formula; symmetry; system; theory; remark; result; experiment
Zn3SeTe2; C2/m, monoclinic; -; PBEsol; -; average volume per atom 21.3 Å3/atom; -
RbVCl3; P63/mmc; +1.5% biaxial strain in the (0001) plane; MACE-MPA-0 (machine-learned potential); -; "energy difference ΔE with respect to the unstrained lattice 1.190 meV atom⁻¹; average in-plane stress (tensile positive) 0.411 GPa"; -
VW2NbS8; P3m1, trigonal; +2.25% equibiaxial strain in (0001), other strain components zero; vdW-DF2; -; magnetic moment 0.07 μB/atom; -
LaYTa2O8; C2, monoclinic; -0.75% equibiaxial strain in (001); r2SCAN; -; average volume per atom 12.9 Å3/atom; -
Ta8CN7; Pm, monoclinic; +1.5% [100] uniaxial strain; r2SCAN; -; average volume per atom 13.1 Å3/atom; -
Ruddlesden-Popper Sr2TiO4; I4/mmm, tetragonal; +1.5% equibiaxial strain in (100), other strain components zero; rigid-ion Morse (force field); -; lowest zone-center optical phonon frequency (negative if imaginary) 103.3 1/cm; -
ordered Ta0.5Nb0.5N; P3m1, trigonal; -; r2SCAN; -; "lattice parameter a 3.157 Å; lattice constant c 18.16 Å; mass density 9.595 g/cm^3; average distance from each atom to its closest neighbor 1.972 Å; min. N–1NN distance 1.958 Å; distance from nitrogen to the furthest atom in its first coordination sphere 2.122 Å"; -
high quartz (SiO2); -; -; PBE; doubtful; lowest zone-center optical phonon frequency (negative if imaginary) -56.77 1/cm; -
scheelite SrWO4; I41/a; at 7.5 GPa; HSE06@PBE; -; calculated direct gap Eg,dir 6.339 eV; -
RhIrO4; Cmmm, orthorhombic; -; PW91; -; average volume per atom 10.8 Å3/atom; -
ilmenite-type ZnSiO3; R-3; +1.5% uniaxial strain along [1-100]; WC; -; calculated Eg 3.42 eV; -
beta-AlCo; -; -; PBE; -; "density of electronic states g(E) within roughly 0.2 eV on either side of the Fermi level 0.441 states/eV per atom; average Fermi velocity 3.130 10⁵ m/s"; -
AgBiI4; Imma; +4.5% shear strain between [100] and [001]; PBE0@PBE; -; calculated direct gap Eg,dir 2.949 eV; AgBiI4 (alloy, Fd-3m): smallest direct gap = 1.8 eV (film, UV-vis absorption)
InGaSeTe; Cm; -; PBEsol; -; "min. Ga–1NN distance 2.743 Å; distance from gallium to the furthest atom in its first coordination sphere 2.994 Å"; -
ordered Hf0.5Zr0.25Ti0.25O2; Pmm2, orthorhombic; +1.5% [100] uniaxial strain; PBE; -; average volume per atom 13.7 Å3/atom; -
Ti2TaCu3; P3m1; at 10 GPa; PBEsol; -; dilatation ΔV/V -6.190 %; -